First-principles data

formula & symmetry & system & theory & remark & result & observed \\
\hline
cubic GeTe & Fm-3m & +3% biaxial strain in the (001) plane & GGA-PBEsol & - & theoretical bandgap energy 0.32 eV & unstrained GeTe (R3m): optical gap = 0.8 eV (crystalline, approximate absorption edge, probably Burstein-shifted above the true gap) \\
LiVH₄ & I4₁md & - & GGA-PBE & not the ground state & total magnetic moment per atom 0.33 Bohr magnetons per atom & - \\
KTlCoO₂ & C2/c & - & PBE+U & - & total magnetic moment per atom 0.00 Bohr magnetons per atom & - \\
W₂MoVS₈ & Pmm2 & - & GFN1-xTB (tight binding) & - & average volume per atom 16.7 Å3/atom & - \\
LaNbO₄ & Pmc2₁ & - & SevenNet-l3i5 (machine-learned potential) & - & average volume per atom 14.2 Å3/atom & LaNbO4 (C2/c): volume = 13.95 Å³/atom (diffraction) \\
Hf₅Al₂C₃ & R-3m & (0001) plane strained biaxially by +1% & GGA-PBE & - & lattice parameter a 3.320 Å; lattice parameter c 50.85 Å; crystal density 10.08 g/cm³; nearest-neighbor distance averaged over all atoms 2.423 Å; minimum distance from Al to its nearest neighbors 3.017 Å; longest Al–X distance (X = first-shell neighbor) 3.320 Å & - \\
NaMg₂As₂ & R-3m & - & rev-vdW-DF2 & without LO-TO splitting & top zone-centre optical mode 298 cm-1 & - \\
MnFe2Pd4Pt5 & Pmm2 & +2% uniaxial strain along [010] & CHGNet 0.3.0 (machine-learned potential) & - & strain energy 0.800 meV atom⁻¹; uniaxial stress (+ tensile, − compressive) 0.720 GPa & - \\
YNi₂Si₂ & I4/mmm & - & GGA-PBEsol & - & average volume per atom 14.6 Å3/atom & volume = 14.97 Å³/atom (diffraction) \\
GaBi & P4/mmm & on the lattice of GaSb & GGA-PBEsol & - & electronic density of states near the Fermi level (within about 0.2 eV) 0.445 states/eV per atom; mean magnitude of the group velocity on the Fermi surface 11.10 10⁵ m/s & - \\
SrCaAsI & Pmm2 & - & r2SCAN+D3(BJ)-ATM & doubtful: it includes the strain energy of another functional's geometry & E_f -1.40 eV/atom & - \\
LaC6 & P63/mmc & - & GGA-PBEsol & doubtful & E_f -0.19 eV/atom & - \\